| compound | symmetry | theory | bulk modulus [GPa] | measured |
|---|---|---|---|---|
| ZnRhF6 | R-3 | DFT-r2SCAN | 39 | - |
| spinel MgMn2O4 | No. 141 | r2SCAN+U | 145 | MgMn2O4 (tetragonal spinel, I41/amd): bulk modulus 155.1 GPa (high-pressure synchrotron powder XRD) |
| trigonal Mo2SeS3 | No. 156 | r2SCAN+rVV10 | 56 | - |
| Zr6FeP2 | P-62m | DFT-r2SCAN | 125 | - |
| tetragonal Pt5TlSi | No. 123 | DFT-r2SCAN | 207 | - |
| monoclinic Li3Nd2(BO3)3 | No. 14 | DFT-r2SCAN | 111 | - |
| monoclinic SrRuAl11 | No. 12 | DFT-r2SCAN | 88 | - |
| monoclinic Ba2GaTe4 | No. 11 | r2SCAN+rVV10 | 30 | - |